Simulation summary

## tetragonal LaSbTe (P4/nmm), (100) face, film 8.7 angstroms in thickness
PBE results
computed minimum direct band gap: 0.160 eV

## Ga2TeSe (R3m), sheet, 1 layer
PBE+D3(BJ) results
computed minimum direct band gap: 1.276 eV
measured: GaTe0.5Se0.5 (alloy, monoclinic, C2/m): band gap 1.8 eV (nanostructure, photoluminescence)

## alpha-SnSe, two-dimensional (2D) nanosheet, 4-layer
LDA results
computed minimum direct band gap: 0.789 eV
measured: bulk SnSe (orthorhombic (GeS-type, Pnma)): smallest direct gap 1.07 eV (single crystal, 20 K, photoreflectance)

## orthorhombic In2GaN3 (Cmc21), (100) face, film 15.6 angstroms in thickness
HSE06@PBE results
computed minimum direct band gap: 1.217 eV

## 1T-GeI2, two-dimensional (2D) nanosheet, 3-layer
HSE06@PBE results
computed minimum direct band gap: 2.779 eV
measured: bulk GeI2 (P-3m1): band gap 2.59 eV (optical measurement)

## cubic Cs2SnCl6 (Fm-3m)
HSEsol results
computed minimum direct band gap: 3.791 eV
measured: band gap 3.9 eV (vacancy-ordered double perovskite)

## trigonal InGaP2 (P3m1), (11-20) face, film 6.0 angstroms in thickness
HSE06@PBE results
computed minimum direct band gap: 2.115 eV
measured: bulk InGaP2 (alloy, F-43m): band gap 1.9 eV (295 K)

## monoclinic Ge2BiSbTe5 (Cm), (010) face, film 6.2 angstroms in thickness
PBEsol results
computed minimum direct band gap: 0.837 eV

## monoclinic Sb2OTe2 (C2/m), two-dimensional (2D) nanosheet, 2-layer
PBE+D3(BJ) results
computed minimum direct band gap: 0.404 eV

## trigonal Ga2SeS (P3m1), two-dimensional (2D) nanosheet, 3-layer
r2SCAN+D3(BJ) results
computed minimum direct band gap: 1.908 eV

## zincblende SiGe, (110) face, 15.7 Å slab, dangling bonds saturated with H
HSE06@PBE results
computed minimum direct band gap: 1.525 eV

## wurtzite CdTe (P63mc), (10-10) face, film 15.9 angstroms in thickness
PBE+D3(BJ) results
computed minimum direct band gap: 1.183 eV
measured: CdTe (P63mc): band gap 1.47 eV (film, UV-Vis absorption)

## diamond cubic Si (Fd-3m), (001) face, 17.8 Å slab, dangling bonds saturated with H
optB86b-vdW results
computed minimum direct band gap: 0.938 eV
measured: bulk Si (Fd-3m): smallest direct gap 3.4 eV (298 K, at Γ)

## monoclinic HfSn2Se6 (C2/m)
optB88-vdW results
remark: doubtful: the gap is so narrow that the bands may be crossed or inverted
computed minimum direct band gap: 0.425 eV

## trigonal MoSSe (P-3m1), two-dimensional (2D) nanosheet, 1L nanosheet
PBE+D3(BJ) results
computed minimum direct band gap: 1.660 eV

## orthorhombic KC (Immm)
HSE03 results
computed minimum direct band gap: 4.279 eV